DFT-PBEsol predicts that Zr2CaPbO6 [P4/mmm] (remark: doubtful: it includes the strain energy of another functional's geometry) has an E_f of -2.9 eV per atom.

rev-vdW-DF2 gives arsenolite (As2O3) a theoretical Eg^dir of 4.053 eV. As measured, it has a band gap of 4.0 eV (senarmontite type).

DFT (LDA) gives ordered MoSe1.5Te0.5 [P3m1] (-3% (0001) biaxial strain) a theoretical Eg^dir of 1.020 eV. Measurements on MoSe1.5Te0.5 (alloy, P63/mmc) find an optical gap of 1.42 eV (1 layer, photoluminescence peak).

mBJ gives TiSnSi2O8 [Pmmm] (keeping the SnGeSi2O8 lattice) a theoretical Eg^dir of 2.494 eV.

PW91 gives NiAs-type NiSb a theoretical band gap of 0.0 eV.

DFT-PBEsol gives HgS [P63mc] (+2% uniaxial strain along [11-20], other dimensions held) a theoretical band gap of 0.0 eV. Measurements on unstrained HgS (P3121) find a band gap of 2.0 eV (red form).

DFT (LDA) predicts that VSc2N3 [P-3m1] (+2.4% [11-20] uniaxial strain) has an atomic volume of 10 Å3/atom.

r2SCAN+rVV10 gives ordered Ba0.5Ca0.5Si2 [P-3m1] (keeping the BaSrSi4 lattice) a theoretical band gap of 0.0 eV.

PET-OMat-S (machine-learned potential) predicts that post-perovskite IrCaO3 (-0.5% (001) biaxial strain) has an elastic strain energy of 0.607 meV atom⁻¹ and a mean in-plane stress (negative in compression) of -1.710 GPa.

DFT (r2SCAN) predicts that InScO3 [R3c] (-4.5% (0001) biaxial strain) (remark: without LO-TO splitting) has a highest optical phonon frequency at Γ of 697 cm-1.

DFT-PBE gives CdLi2SiTe4 [I-4] (sheared by +6.75% between the [100] and [001] axes) (remark: doubtful) a conduction-band effective mass of 0.62 m_0.

AM05 gives ordered Cd0.5Zn0.5S [R3m] (-3% biaxial strain in (0001), no Poisson relaxation) an elastic strain energy of 19.71 meV atom⁻¹ and a mean in-plane stress (negative in compression) of -4.923 GPa.

DFT-PBEsol predicts that In2AlN3 [P-3m1] (+1.2% uniaxial strain along [11-20]) has an average Poisson strain of -0.309 %.

PET-OMat-S (machine-learned potential) predicts that NbVN2 [Pmm2] (+1.5% biaxial strain in the (001) plane) has an atomic volume of 10 Å3/atom.

vdW-DF-C09 gives SnCdZn2O4 [Pm] (remark: doubtful) a harmonic average of the effective mass of holes over crystal directions of 2.734 m_0.

PET-OMAD-S (machine-learned potential) predicts that Al2AsSb [P4/mmm] (at 2 GPa) has an atomic volume of 20 Å3/atom.

PET-OMAD-S (machine-learned potential) predicts that cubic ZrBaO3 (sheared by +1.5% between the [001] and [110] axes) has an elastic strain energy of 0.845 meV atom⁻¹ and a σ_shear of 1.222 GPa.

r2SCAN+D3(BJ)-ATM gives CuK5Sb2 [R-3m] an εs of 12.

DFT-PBEsol gives PdSb4 [Ccce] a theoretical band gap of 0.0 eV.

DFT-PBEsol predicts that Nb2BiKO6 [I-42m] has an E_f of -2.2 eV per atom.

GW (G0W0@PBE) gives PbCl2-type CaF2 a theoretical band gap of 11.1 eV. Measurements on CaF2 (fluorite, Fm-3m) find a band gap of 12.0 eV.

PET-OMAD-S (machine-learned potential) gives MoZr2HfSi4 [Pmmm] an E_f of -0.5 eV per atom.

DFT-PBEsol gives Si5C3 [P-43m] (remark: without LO-TO splitting) a highest optical phonon frequency at Γ of 667 cm-1.

DFT (LDA) predicts that Si7C [P3m1] has a theoretical band gap of 0.0 eV.

DFT (LDA) gives HfSi7C8 [P3m1] an E_f of -0.2 eV per atom.

r2SCAN+rVV10 predicts that orthorhombic TiNiSi [Pnma] has a theoretical band gap of 0.0 eV.

PBE+D3(BJ) gives Sb2AlAs3 [I-4m2] a wavenumber of the lowest-lying optical phonon at the Brillouin zone centre (negative if imaginary) of -26.20 cm-1.

DFT (r2SCAN) predicts that NbTiHfN3 [P3m1] (-0.8% (0001) biaxial strain) has a theoretical band gap of 0.0 eV.

DFT-PBE predicts that beta-Si3N4 [P63/m] has a wavenumber of the lowest-lying optical phonon at the Brillouin zone centre (negative if imaginary) of 176.4 cm-1.

DFT-PBEsol gives ordered CdS0.5Se0.5 [R3m] a wavenumber of the lowest-lying optical phonon at the Brillouin zone centre (negative if imaginary) of 37.36 cm-1.

DFT-PBE gives CaTi2Pb2 [P4/nmm] a theoretical band gap of 0.0 eV.

SevenNet-0 (machine-learned potential) gives Al2Se3 [R3] (+1.5% biaxial strain in the (0001) plane) an atomic volume of 26 Å3/atom. In experiments on unstrained Al2Se3 (Cc), the volume is 24.63 Å³/atom (diffraction).